Simulation summary

Calculations on Ag2Se [R-3, #148] with HSE06 yield a calculated bandgap energy of 1.04 eV. In experiments on Ag2Se (P212121), the band gap is 0.15 eV.

Calculations on BaHgSe2 [C2/m, #12] with HSE06 yield a calculated bandgap energy of 2.29 eV. As measured, BaHgSe2 (Pmc21) has a band gap of 1.56 eV (optical diffuse reflectance spectroscopy).

Calculations on CsCrF5 [Pnma, #62] with r2SCAN+rVV10 yield a bulk modulus K of 26 GPa.

Calculations on ZrNb2Ge2 [P4/mbm, #127] with r²SCAN yield an atomic volume of 17.5 Å^3/atom.